DFT results

Mg2SiO4 (Fd-3m, cubic) / MACE-MPA-0 (machine-learned potential) / compression modulus 161 GPa [experiment: bulk modulus 184 GPa (γ (γ-spinel), adiabatic)]
Sn2AsPCl2 (Pm, monoclinic) / rVV10 / compression modulus 26 GPa
Mo2TaN3 (R32, rhombohedral) / DFT-PBEsol / compression modulus 371 GPa
WRuIr2O8 (P2/m) / PET-OMat-S (machine-learned potential) / compression modulus 255 GPa
ScInAlGaO6 (R3) / MACE-MPA-0 (machine-learned potential) / compression modulus 167 GPa
GaInN2 (Pmn2_1, orthorhombic) / DFT (LDA) / compression modulus 168 GPa
HfSnS2Se2 (P2/m) / PET-OMat-S+D3(BJ) (machine-learned potential) / compression modulus 38 GPa
Ag2RbI3 (Cmcm, orthorhombic) / DFT-PBEsol / compression modulus 13 GPa
PdNi (C2/m) / MACE-MPA-0 (machine-learned potential) / compression modulus 168 GPa
NiCoFe (P2/m, monoclinic) / EAM (force field) / compression modulus 154 GPa [experiment: NiCoFe (alloy, Fm-3m): bulk modulus 177 GPa (from single-crystal sound velocities)]
In7AlP6As2 (C2, monoclinic) / PET-MAD-S 1.6+D3(BJ) (machine-learned potential) / compression modulus 66 GPa
cubic SnBaO3 (Pm-3m, cubic) / rigid-ion Morse (force field) / compression modulus 154 GPa [experiment: bulk modulus 178 GPa (cubic perovskite, powder, high-pressure x-ray diffraction)]
Ni (Fm-3m, cubic) / DFT-PBEsol / compression modulus 230 GPa [experiment: bulk modulus 180 GPa (fcc, approximate value)]
Ca3NAs (Pm-3m, cubic) / WC / compression modulus 65 GPa
AlScN2 (P4/mmm, tetragonal) / DFT-PBE / compression modulus 213 GPa
Ti2HfC3 (Immm, orthorhombic) / SevenNet-0 (machine-learned potential) / compression modulus 246 GPa
InAl2ScN4 (Pmmm, orthorhombic) / MACE-MPA-0+D3(BJ) (machine-learned potential) / compression modulus 246 GPa
Al6As5P (Cm, monoclinic) / DFT-PBE / compression modulus 70 GPa
Na2TaNbS6 (R3) / PET-OMat-S (machine-learned potential) / compression modulus 35 GPa
CdLi (P4/mmm, tetragonal) / MACE-MPA-0 (machine-learned potential) (remark: doubtful) / compression modulus 26 GPa
Ti8C2SeS (C222) / PET-MAD-S 1.6 (machine-learned potential) / compression modulus 119 GPa
NbMoAlC (P-6m2) / PET-OMAD-S (machine-learned potential) / compression modulus 173 GPa
Nb2TiZrB8 (Cmmm, orthorhombic) / PET-OMat-S (machine-learned potential) / compression modulus 245 GPa
InGaSc2Al2N6 (Cm) / PET-OMat-S (machine-learned potential) / compression modulus 151 GPa
Ti2NbCN2 (Immm) / SevenNet-l3i5 (machine-learned potential) / compression modulus 282 GPa
Al4Ga2PAs5 (P3m1, trigonal) / GFN1-xTB (tight binding) / compression modulus 64 GPa
VCuLi2S4 (P-42m, tetragonal) / DFT-PBEsol / compression modulus 18 GPa
Al3In3Sb4As2 (Cm, monoclinic) / MACE-MPA-0+D3(BJ) (machine-learned potential) / compression modulus 54 GPa
Sn2PbSi2Ge5 (C2) / GFN1-xTB (tight binding) / compression modulus 68 GPa
PtSn2ZrSe8 (P2/m, monoclinic) / PBE+D3(BJ) / compression modulus 34 GPa
W5Nb3 (Im-3m, cubic) / DFT-r2SCAN / compression modulus 262 GPa
CuAu-ordered Ga2SbAs (P-4m2, tetragonal) / PET-OMat-S (machine-learned potential) / compression modulus 52 GPa